Static dielectric constant: calculated and measured

Dy2MgTiO6 (P21/c). Calculations give 22.4 with r2SCAN+rVV10 and 23.2 with PBE0. Measurements give 23 (ceramic, at 10 GHz).

rhombohedral AsI3 (R-3). Calculations give 10.3 with r2SCAN+D4. Measurements give 5.4 (D0_5, trigonal, at 375 MHz) and 5.38 (291 K, at 375 MHz).

double perovskite La2CoTiO6. Calculations give 30.2 with r2SCAN+U and HSE06. Measurements give 30 (complex perovskite, at microwave frequency) and 23 (ceramic, microwave frequency).

AgI (F-43m). Calculations give 6.578 with r2SCAN, 7.2 with PBEsol and 7.27 with LDA. Measurements give 10 (sphalerite).

KAlSi2O6 (I41/a). Calculations give 6.3 with r2SCAN+rVV10. In the lab it is 7.13 (leucite, radio frequency), 6.78 (leucite, 60 Hz, 250 mesh powder in liquid, powder in dielectric liquid) and 6.8 (leucite, at 1 MHz).

langasite-type Ca3Al3TaSi2O14. Calculations give 17.07 with PBEsol and 14.5 with r2SCAN. In the lab it is 13 (langasite type, single crystal, along a, 298 K).

BaSnGe3O9 (P-6c2). Calculations give 8.6 with r2SCANh and 8.8 with r2SCAN. Measurements give 8.53 (powder, microwave measurement at 14.41 GHz).

clinoenstatite (MgSiO3) (P21/c). Calculations give 6.9 with r2SCAN. Experiment gives 6 (clinoenstatite).

rutile TiO2 (P42/mnm). Calculations give 476 with r2SCAN, 162.2 with r2SCAN+U and 442.4 with PBEsol. Measurements give 85 (rutile, ceramic, 99.5% TiO2), 90 (rutile, microwave substrate), 100 (rutile, 298 K) and 114 (rutile, powder state).

KAlSi3O8 (P-1). Calculations give 5.16 with r2SCAN. Experiment gives 5.6 (microcline, at 50 Hz) and 5.48 (microcline, 298 K).

zircon-type HoVO4. Calculations give 11 with r2SCAN. Experiment gives 13.3 (polycrystal, microwave dielectric measurement).

monoclinic Ca2Nb2O7. Calculations give 33.97 with r2SCAN+D3(BJ)-ATM, 35.9 with r2SCAN and 37.73 with PBEsol. In the lab it is 45 (298 K, approximate, at 50 MHz).